Calculations on BeMg3Te4 [Cm] with r2SCAN yield a static εr of 7.9.
Calculations on InAsS4 [I-4] with r2SCAN yield a static εr of 8.7.
Calculations on CsClF6 [R-3] (+1.6% biaxial strain in the (0001) plane, other dimensions held) with PBEsol yield a static εr of 9.8.
With r2SCAN+D3(BJ), we obtain for BaSrCa2O2Te2 [P3m1] a static εr of 11.0.
Calculations on Mg6TiO8 [Fm-3m] with LDA yield a static εr of 12.2.
Calculations on Y2InAlS6 [R3] with PBEsol yield a static εr of 18.6.
With PBEsol, we obtain for RbHS [P2_1/m] (+0.75% isotropic strain within the (010) plane) a static εr of 7.4.
Calculations on Cs2MgI2Cl2 [I4/mmm] with PBEsol yield a static εr of 8.7.
Calculations on monoclinic Bi2O3 (+1.6% (001) biaxial strain, out-of-plane dimension fixed) with r2SCAN yield a static εr of 31.4. Measurements on unstrained Bi2O3 (P21/c) find a static permittivity of 18.2 (298 K, at 2 MHz).
With r2SCAN, we obtain for CuAl2Se3Cl [Cm] a static εr of 7.1.
Calculations on SbPO4 [Cmcm] with r2SCAN yield a static εr of 31.9.
Calculations on CsNa2YCl6 [R3] with r2SCAN yield a static εr of 6.1.
Calculations on Ba3Ga2WO9 [P-3m1] with PBEsol yield a static εr of 39.1.
Calculations on LiF2H [P6_3/mmc] with r2SCAN (remark: doubtful: two programs disagree under PBEsol) yield a static εr of 10.7.
With r2SCAN, we obtain for InAl4P4As [R3m] (+1% strain applied along the [1-100] axis) a static εr of 10.2.
With PBEsol, we obtain for beta-Lu2Si2O7 a static εr of 9.0.
With r2SCAN, we obtain for MgInAlSe2S2 [C2] a static εr of 7.9.
With r2SCAN, we obtain for chalcopyrite AgGaS2 [I-42d] (+1.5% strain applied along the [001] axis) a static εr of 9.1. Experiment gives unstrained AgGaS2 (I-42d) a static permittivity of 8.41 (average over crystal directions).
Calculations on RbO2Cl [Cmcm] (-0.5% isotropic strain within the (001) plane) with r2SCAN+D4 yield a static εr of 5.4.
Calculations on BaSrSc2Se6 [Cm] with PBEsol yield a static εr of 19.1.
With r2SCAN+D3(BJ), we obtain for CuBC4N4 [P-43m] (-1.2% isotropic strain within the (111) plane) a static εr of 3.3.
With PBEsol, we obtain for Al2TeSe4 [I4/m] (-1% strain applied along the [110] axis) a static εr of 17.1.
With PBEsol, we obtain for NaInHfF6 [P312] a static εr of 11.9.
With PBEsol, we obtain for CdHgMg4S6 [P3m1] (remark: doubtful) a static εr of 8.8.
With r2SCAN, we obtain for Y2S3 [Fddd] a static εr of 14.1.
Calculations on cubic double perovskite Sr2AlNbO6 (+0.8% strain applied along the [110] axis) with r2SCAN yield a static εr of 26.3. In the lab, unstrained Sr2AlNbO6 (Fm-3m) shows a static permittivity of 25 (ceramic, microwave frequency).
Calculations on Rb2SeBr4 [I4/mmm] (-1% isotropic strain within the (110) plane) with SG4 yield a static εr of 7.0.
Calculations on Be2PN3 [Cmc2_1] with r2SCAN yield a static εr of 8.7.
Calculations on K2PtS2 [Immm] (+3% (010) biaxial strain, out-of-plane dimension fixed) with PBEsol yield a static εr of 11.0.
With r2SCAN, we obtain for Ca2MgPAs [Cmc2_1] (+2.4% (010) biaxial strain, out-of-plane dimension fixed) a static εr of 15.7.
With r2SCAN, we obtain for α-ZnP2 [P4_32_12] (+3% (001) biaxial strain, out-of-plane dimension fixed) a static εr of 10.3. In experiments on unstrained ZnP2 (P21/c), the static permittivity is 9.1 (along a).
Calculations on InOF [P2_1/c] with PBEsol (remark: doubtful) yield a static εr of 12.9.